Computed values

We ran PBEsol on anatase TiO2 [I41/amd] (-2% biaxial strain in the (100) plane) and found that its c-axis length is 9.361 Å, its calculated density is 3.996 g/cc, its nearest-neighbor distance averaged over all atoms is 1.907 Å, its smallest first-neighbour distance of titanium is 1.894 Å, its maximum first-shell bond length around titanium is 2.002 Å and its (100) out-of-plane strain is 1.670 %. In the lab, unstrained TiO2 (anatase, I41/amd) shows a = 3.784, c = 9.507 Å and a density of 3.9 g/cm³. When hexagonal PdTiGe [P$\bar{6}$2m] (-3% uniaxial strain along [11-20]) is calculated with PBEsol, the c-axis length is 3.747 Å, the calculated density is 8.308 g/cc, the nearest-neighbor distance averaged over all atoms is 2.519 Å, the smallest first-neighbour distance of palladium is 2.430 Å, the maximum first-shell bond length around palladium is 2.514 Å and the mean transverse normal strain is 1.106 %. Experimentally, unstrained PdTiGe (P-62m) has a = 6.603, c = 3.7 Å (293 K, diffraction). When monoclinic NiFeO$_2$ [C2/m] is calculated with PBE (remark: doubtful), the c-axis length is 5.157 Å, the nearest-neighbor distance averaged over all atoms is 2.095 Å and the smallest first-neighbour distance of oxygen is 2.090 Å. We ran PBE on hcp Ru [P63/mmc] (-2.4% biaxial strain in the (10-10) plane) and found that its c-axis length is 4.187 Å, its calculated density is 12.60 g/cc, its nearest-neighbor distance averaged over all atoms is 2.611 Å, its smallest first-neighbour distance of ruthenium is 2.611 Å, its maximum first-shell bond length around ruthenium is 2.739 Å and its (10$\bar{1}$0) out-of-plane strain is 1.631 %. Measurements on unstrained Ru (P63/mmc) find a = 2.706, c = 4.281 Å (single crystal, 293 K, X-ray diffraction) and a density of 12.44 g/cm³. When L10 AgAu [P4/mmm] (-1.5% uniaxial strain along [100]) is calculated with PBE, the c-axis length is 4.245 Å, the calculated density is 14.24 g/cc, the nearest-neighbor distance averaged over all atoms is 2.866 Å, the smallest first-neighbour distance of gold is 2.866 Å, the maximum first-shell bond length around gold is 2.948 Å and the mean transverse normal strain is 0.634 %. We ran PBEsol on tetragonal Sn$_2$PbBaO$_6$ [P4/mmm] (-0.5% uniaxial strain along [100]) and found that its c-axis length is 8.214 Å, its calculated density is 8.157 g/cc, its nearest-neighbor distance averaged over all atoms is 2.215 Å, its smallest first-neighbour distance of tin is 2.032 Å, its maximum first-shell bond length around tin is 2.075 Å and its mean transverse normal strain is 0.125 %. We ran PBEsol on Cu6InAuS4 [R-3] (remark: doubtful) and found that its c-axis length is 20.48 Å. When hexagonal NbNaS$_2$ [P6$_3$/mmc] (-3% biaxial strain in the (10-10) plane) is calculated with PBE, the c-axis length is 13.84 Å, the calculated density is 4.324 g/cc, the nearest-neighbor distance averaged over all atoms is 2.549 Å, the smallest first-neighbour distance of sulfur is 2.484 Å, the maximum first-shell bond length around sulfur is 2.518 Å and the (10$\bar{1}$0) out-of-plane strain is 1.762 %. As measured, unstrained NbNaS2 (P63/mmc) has a = 3.366, c = 14.52 Å (diffraction). When hexagonal ZnTi$_4$GeC$_2$ [P$\bar{6}$m2] (+2% biaxial strain in the (10-10) plane) is calculated with PBE, the c-axis length is 13.62 Å, the calculated density is 5.210 g/cc, the nearest-neighbor distance averaged over all atoms is 2.296 Å, the smallest first-neighbour distance of carbon is 2.100 Å, the maximum first-shell bond length around carbon is 2.141 Å and the (10$\bar{1}$0) out-of-plane strain is -0.930 %. We ran PBE on CdZn5S5Se [P3m1] (-0.8% biaxial strain in the (10-10) plane) and found that its c-axis length is 19.26 Å, its calculated density is 4.372 g/cc, its nearest-neighbor distance averaged over all atoms is 2.372 Å, its smallest first-neighbour distance of selenium is 2.437 Å, its maximum first-shell bond length around selenium is 2.466 Å and its (10$\bar{1}$0) out-of-plane strain is 0.673 %. When tetragonal NiCo$_2$Si$_6$ [I4/mmm] (-1% uniaxial strain along [100]) is calculated with PBE, the c-axis length is 16.24 Å, the calculated density is 4.940 g/cc, the nearest-neighbor distance averaged over all atoms is 2.309 Å, the smallest first-neighbour distance of silicon is 2.295 Å, the maximum first-shell bond length around silicon is 2.347 Å and the mean transverse normal strain is 0.314 %. When rhombohedral GeSb$_2$Te$_4$ [R$\bar{3}$m] (-1.5% uniaxial strain along [1-100]) is calculated with PBEsol, the c-axis length is 39.01 Å, the calculated density is 6.819 g/cc, the nearest-neighbor distance averaged over all atoms is 2.963 Å, the smallest first-neighbour distance of tellurium is 2.925 Å, the maximum first-shell bond length around tellurium is 3.244 Å and the mean transverse normal strain is 0.547 %. Measurements on unstrained GeSb2Te4 (21-layer polytype, R-3m) find a = 4.252, c = 41.13 Å (powder, X-ray diffraction). Measurements on unstrained GeSb2Te4 (stable, layered, R-3m) find a density of 6.467 g/cm³ (calculated from lattice parameters).